Simulation summary

GGA-PBE predicts that Ho4Ni3Al16 in P4/mmm has a unit cell dimension a of 6.040 Å and a unit-cell parameter c of 11.07 Å.
GGA-PBEsol predicts that ZnGa2S4 in C2 has a unit cell dimension a of 7.455 Å, a lattice parameter b of 10.38 Å, a unit-cell parameter c of 5.272 Å and a crystal density of 3.832 g/cm^3. In the lab, ZnGa2S4 (defect chalcopyrite, I-4) shows a density of 3.8 g/cm³ (structure assignment uncertain).
GGA-PBE gives PdHgPb4 in I422 (+1% uniaxial deformation along [001]) a cell volume per atom of 27.1 Å³ per atom.
LDA gives alpha-Pd3Mg in I4/mmm a density of states within about 0.2 eV of the Fermi energy of 0.887 states/eV per atom.
rev-vdW-DF2 predicts that Sn3GeO4 in C2/m (1.5 GPa) has an electron effective mass m* of 0.35 m₀.
MACE-MPA-0 (machine-learned potential) gives Cr3Mn3Bi2 in P-6m2 a GH of 31.28 GPa, an E_VRH of 80.00 GPa, a C11 of 85.03 GPa, a C12 of 41.33 GPa, a C13 of 39.32 GPa and a C33 of 144.8 GPa.
GGA-PBEsol predicts that rock-salt LaTe in Fm-3m has a cell volume per atom of 32.6 Å³ per atom. In the lab, it shows a volume of 33.32 Å³/atom (diffraction).
WC predicts that fcc Pb has a calculated electronic band gap of 0.00 eV. In the lab, it shows a band gap of 0 eV (a metal, no gap).